Compound, Space group, Theory, Remark, Volume [Å³/atom], measured
ordered AlP0.5Sb0.5, Cm, r2SCAN+SOC, -, 24.6, -
Cr5Ru3 intermetallic, P4/mmm, LDA, -, 11.8, -
MgBiS2I, C2/m, PBEsol, -, 24.9, -
K2CdBr2Cl2, C2/m, LDA, -, 28.1, -
ilmenite-type manganese metastannate, -, r2SCAN, not the ground state, 12.0, volume = 12.02 Å³/atom (diffraction)
Cs2MgZnAg2Se4, C222, vdW-DF-cx, -, 28.5, -
RbCuO2 (rubidium copper oxide), Cmcm, r2SCAN+D3(BJ), -, 18.9, volume = 19.50 Å³/atom (diffraction)
SrAlGaPo4, I222, HSE06, -, 35.9, -